DFT results

Formula	Space group	Theory	Bulk modulus K [GPa]	measured
delafossite CuGaO2	R-3m	PBEsol	167	bulk modulus 202 GPa (delafossite, powder)
scandium gallium aluminum nitride ScGaAl2N4	R3m, no. 160	PBEsol	239	-
diamond (C)	-	PBE	433	bulk modulus 435 GPa (diamond)
Ti2CuIn	I4/mmm	MACE-MPA-0 (machine-learned potential)	104	-
Nb-Pd compound NbPd2	Immm, no. 71	PBEsol	223	-
CsCl-type OsSi	-	PBEsol	318	-
MgBNi3	Pm-3m	PBEsol	166	-
defect chalcopyrite Ga2CdSe4	I-4, no. 82	PET-OMAD-S (machine-learned potential)	35	bulk modulus 41.5 GPa (experimental value quoted from Grzechnik et al.)